Computed values

LiN3 in R-3m
functional: rSCAN
remark: doubtful: it includes the strain energy of another functional's geometry
E_form: -0.16 eV atom⁻¹
expt.: LiN3 (C2/m): formation enthalpy = 10.8 kJ/mol (298 K)

Au2Ga2Se3S in Fmm2
functional: r2SCAN
electron effective mass m*: 0.22 m_e

Cu2ZnGeTe4 in Fmm2
functional: HSE12s
theoretical E_gap: 0.44 eV

HfSnO4 in C2/m
functional: PBEsol
E_form: -2.62 eV atom⁻¹

NbAl6 in C2/m
functional: PBEsol
density ρ: 3.691 g/cc
mean distance to the closest neighbouring atom: 2.759 Å
unit-cell parameter a: 9.570 Å
lattice parameter b: 2.843 Å
c lattice constant: 8.556 Å
conventional-cell β: 100.0 degrees

Mn3Al2Ge in Cmmm
functional: PBEsol
E_form: -0.20 eV atom⁻¹

Hf2TaSi2Ge in Cmmm
functional: PBEsol
K_0: 145 GPa

OsRhPtNi in Pmmm
functional: PBEsol
theoretical E_gap: 0.00 eV

Mg2GdCu in I4/mmm
functional: HSE06
volume: 21.3 Å³ per atom

L12 Fe3Pt
functional: WC
total magnetic moment per atom: 2.00 μ_B/atom
expt.: saturation moment per atom = 2.15 μB

Ag2TlNbO4 in I-42m
functional: GW (G₀W₀@PBEsol)
theoretical E_gap: 3.21 eV

Na2MnSnSe4 in I-4
functional: r2SCAN
maximum site-projected spin moment: 4.364 Bohr magnetons
median energy of optical excitations: 5.429 eV